BaCe(CO3)2F [R-3m] by r²SCAN+U => highest phonon frequency 1541 cm-1, highest longitudinal phonon frequency at gamma 1539 cm-1, mean phonon frequency 493 cm-1, Debye temperature of the mean phonon frequency 947 K, widest phonon gap 306 cm-1, zero point energy 91.8 meV/atom
Ag4SnF10 [I4/m, no. 87] by r²SCAN (remark: has imaginary modes; may be too low, without LO-TO splitting) => highest phonon frequency 496 cm-1
NaDyS2 [R-3m, no. 166] by r²SCAN => highest phonon frequency 312 cm-1, highest longitudinal phonon frequency at gamma 312 cm-1, mean phonon frequency 179 cm-1, Debye temperature of the mean phonon frequency 343 K, widest phonon gap 0 cm-1, zero point energy 33.3 meV/atom
CuGaF6 [R-3, no. 148] by r²SCAN => highest phonon frequency 637 cm-1, mean phonon frequency 313 cm-1, Debye temperature of the mean phonon frequency 601 K, widest phonon gap 33 cm-1, zero point energy 58.3 meV/atom, isochoric specific heat at 298 K 0.655 J/(g K)
BeS [R3m, no. 160] by r²SCAN => highest phonon frequency 674 cm-1, highest longitudinal phonon frequency at gamma 674 cm-1, mean phonon frequency 406 cm-1, Debye temperature of the mean phonon frequency 779 K, widest phonon gap 123 cm-1, zero point energy 75.5 meV/atom
Gd3Al5O12 [Ia-3d, no. 230] by r²SCAN => highest phonon frequency 851 cm-1, mean phonon frequency 421 cm-1, Debye temperature of the mean phonon frequency 807 K, widest phonon gap 39 cm-1, zero point energy 78.2 meV/atom, isochoric specific heat at 298 K 0.441 J/(g K)
scheelite-type BaMoO4 by r²SCAN => highest phonon frequency 912 cm-1, highest longitudinal phonon frequency at gamma 912 cm-1, mean phonon frequency 342 cm-1, Debye temperature of the mean phonon frequency 657 K, widest phonon gap 408 cm-1, zero point energy 63.7 meV/atom; vs expt.: Debye temperature = 295 K (calorimetric, relaxation calorimetry at very low temperatures)
Ba4FeRuO8 [Cmmm, no. 65] by r²SCAN+U => highest phonon frequency 686 cm-1, mean phonon frequency 269 cm-1, Debye temperature of the mean phonon frequency 515 K, widest phonon gap 0 cm-1, zero point energy 49.9 meV/atom, isochoric specific heat at 298 K 0.355 J/(g K)
Fe3C-type Pt3Si by r²SCAN => highest phonon frequency 412 cm-1, mean phonon frequency 157 cm-1, Debye temperature of the mean phonon frequency 301 K, widest phonon gap 110 cm-1, zero point energy 29.2 meV/atom, isochoric specific heat at 298 K 0.152 J/(g K)
BaYSe2F [P4/mmm, no. 123] by r²SCAN+rVV10 => highest phonon frequency 527 cm-1, highest longitudinal phonon frequency at gamma 493 cm-1, mean phonon frequency 141 cm-1, Debye temperature of the mean phonon frequency 270 K, widest phonon gap 166 cm-1, zero point energy 26.2 meV/atom
K2SbB3O8 [P21/c, no. 14] by r²SCAN => highest phonon frequency 1400 cm-1, highest longitudinal phonon frequency at gamma 1394 cm-1, mean phonon frequency 524 cm-1, Debye temperature of the mean phonon frequency 1006 K, widest phonon gap 147 cm-1, zero point energy 97.5 meV/atom
Sm2SCl4 [C2/c] by r²SCAN => highest phonon frequency 328 cm-1, highest longitudinal phonon frequency at gamma 328 cm-1, mean phonon frequency 160 cm-1, Debye temperature of the mean phonon frequency 308 K, widest phonon gap 9 cm-1, zero point energy 29.8 meV/atom
Rh2WO6 [P42/mnm] by r²SCAN (remark: has imaginary modes; may be too low, without LO-TO splitting) => highest phonon frequency 826 cm-1
Mn5B3 [I4/mcm, no. 140] by r²SCAN => highest phonon frequency 747 cm-1, mean phonon frequency 368 cm-1, Debye temperature of the mean phonon frequency 706 K, widest phonon gap 85 cm-1, zero point energy 68.4 meV/atom, isochoric specific heat at 298 K 0.495 J/(g K)
BI3 [P63/m, no. 176] by r²SCAN+rVV10 => highest phonon frequency 719 cm-1, highest longitudinal phonon frequency at gamma 714 cm-1, mean phonon frequency 194 cm-1, Debye temperature of the mean phonon frequency 372 K, widest phonon gap 367 cm-1, zero point energy 36.0 meV/atom
Ge2SbSe3 [P21/m, no. 11] by r²SCAN+rVV10 => highest phonon frequency 260 cm-1, mean phonon frequency 128 cm-1, Debye temperature of the mean phonon frequency 246 K, widest phonon gap 0 cm-1, zero point energy 23.8 meV/atom, isochoric specific heat at 298 K 0.285 J/(g K)